Simulation summary

crystal & symmetry & system & experiment & functional & remark & volume [Å^3/atom] \\
\hline
AgTlSnCl5F & P1 & - & - & optB88-vdW & - & 27.0 \\
Zr2MgIn & #65 & - & - & revTPSS & - & 21.5 \\
La4Au3Li & #123 & - & - & DFT-PBEsol & - & 26.4 \\
BaAg2Ge2 & #139 & - & volume = 22.42 Å³/atom (diffraction) & DFT-PBEsol & - & 22.1 \\
K2Li2HfSe4 & #12 & - & - & hybrid DFT (HSE06) & - & 24.4 \\
ZrNb2Te6 & #162 & - & - & r²SCAN+rVV10 & - & 28.1 \\
Nb6VPt & #200 & - & - & PET-OMat-S (machine-learned potential) & - & 17.6 \\
W3Rh & #223 & - & - & HSE03+SOC & - & 15.3 \\
ordered MgS0.5Se0.5 & #166 & at p = 5 GPa & - & DFT-PBEsol & - & 17.6 \\
ZnHg4Se2Te3 & #119 & - & - & N12 & - & 31.6 \\
Ta2RhCo & P4/mmm & - & - & SOGGA11 & - & 15.3 \\
sodium tin bromide (NaSnBr3) & #36 & +1% (010) biaxial strain & - & rVV10 & - & 32.4 \\
Ge2STeSe2 & #8 & - & - & DFT (LDA) & - & 28.3 \\
Ba2CuAl2 & R-3m & - & - & MACE-MPA-0 (machine-learned potential) & - & 34.3 \\
Cd4LaY & #216 & - & - & DFT-PBEsol & - & 24.0 \\
NaGaSTe & #164 & - & - & vdW-DF3-opt2 & - & 26.2 \\
AlB2-type ScZn2 & - & - & - & MACE-MPA-0 (machine-learned potential) & - & 17.5 \\
Pb3HgS3Te & #25 & - & - & hybrid DFT (HSE06) & - & 28.7 \\
Al3PAsSb & C2221 & at 3 GPa & - & DFT-PBEsol & - & 23.0 \\
GaAl2N3 & #164 & at p = 8 GPa & - & DFT (r2SCAN) & - & 8.4 \\
Ca2CuAuZn4Sn2 & Amm2 & - & - & DFT-PBEsol & - & 20.2 \\
Ti2VW & Fm-3m & - & - & hybrid DFT (HSE06) & - & 15.9 \\
RbBrF2 & #194 & -2% (0001) biaxial strain & - & DFT (LDA) & - & 24.2 \\
VSeBr & #11 & at p = 4 GPa & - & PET-OMat-S+D3(BJ) (machine-learned potential) & doubtful: it relaxed to a cell whose proportions differ from the given one's by over 8% & 18.9 \\
BeCd3Te4 & #38 & - & - & LC-ωPBE & - & 30.2 \\
CaLaZnCu & #156 & - & - & HSE03+SOC & - & 27.2 \\
Sc2LaBiO6 & Cc & - & - & DFT (r2SCAN) & - & 13.6 \\
Ba2Sc2O5 & P4/mmm & - & - & rigid-ion Morse (force field) & - & 15.9 \\
antiperovskite Sr3PbO & - & -2% (110) biaxial strain & unstrained Sr3PbO (Pm-3m): volume = 27.32 Å³/atom (diffraction) & vdW-DF2 & - & 28.6 \\
LaAuSe2 & #58 & - & - & BEEF-vdW & - & 29.6 \\
Al4P2AsSb & #160 & -1.5% (0001) biaxial strain & - & DFT (LDA) & - & 22.1 \\
NaBiTe2 & #166 & - & - & DFT-PBEsol & doubtful: it relaxed to a cell whose proportions differ from the given one's by over 8% & 32.0 \\